Computed values

We ran r2SCAN on PuOs4P12 [Im-3, cubic] and found that its field gradient Vzz (P) is -6.21 ×10²¹ V/m² and its field gradient's asymmetry (P) is 0.49.
We ran HSE06 on Cs3CdBr5 [I4/mcm, tetragonal] and found that its computed least direct gap is 4.36 eV, its computed band gap with spin-orbit coupling is 4.21 eV and its computed least direct gap with spin-orbit coupling is 4.21 eV.
We ran r²SCAN+rVV10 on Ba8PdO2 [C2/m, monoclinic] and found that its elastic constant (C11) is 15.4 GPa, its elastic constant (C12) is 9.9 GPa, its elastic constant (C13) is 5.7 GPa, its elastic constant (C22) is 12.7 GPa, its elastic constant (C23) is 6.6 GPa and its elastic constant (C33) is 20.2 GPa.
When Pt3AuSn6 [R-3m, rhombohedral] is calculated with r2SCAN, the states at the Fermi level per eV per atom of its element (Pt 5d) is 0.19, the states at the Fermi level per eV per atom of its element (Au 5d) is 0.10, the states at the Fermi level per eV per atom of its element (Sn 5s) is 0.093 and the states at the Fermi level per eV per atom of its element (Sn 5p) is 0.25.
When TiMnRhAl [I-4m2, tetragonal] is calculated with r2SCAN, the nearest neighbours (Mn–Al) is 2.65 Å, the nearest neighbours (Ti–Mn) is 2.65 Å and the nearest neighbours (Ti–Rh) is 2.65 Å.
When Rb2Sb4S7 [P-1] is calculated with r²SCAN+rVV10, the volume is 30.3 Å³ per atom. In the lab, Rb2Sb4S7 (P21/c) shows a volume of 28.39 Å³/atom (diffraction).
We ran r2SCAN on Cs4NaPu3O12 [Im-3m, cubic] and found that its net moment is 0.15 μB per atom.
We ran r²SCAN+U on MnGe(SO4)3 [R3c, rhombohedral] and found that its mean Bader basin volume (Mn) is 10.5 Å³, its mean Bader basin volume (Ge) is 6.0 Å³, its mean Bader basin volume (S) is 3.4 Å³ and its mean Bader basin volume (O) is 14.9 Å³.
When Tl3Pb2PuTe6 [C2/m] is calculated with r²SCAN+rVV10, the energy of formation is -0.57 eV per atom.
We ran r2SCAN on Sc2Pt2CuZn [Ibam] and found that its reflectance (450 nm) is 52 %, its reflectance (550 nm) is 56 %, its reflectance (633 nm) is 56 % and its reflectance (650 nm) is 56 %.
We ran r2SCAN on Sc4C7 [P2_1/c, monoclinic] and found that its computed band gap is 0.00 eV.
When AgSbAsO6 [C2/c, monoclinic] is calculated with r2SCAN, the bulk modulus is 114 GPa.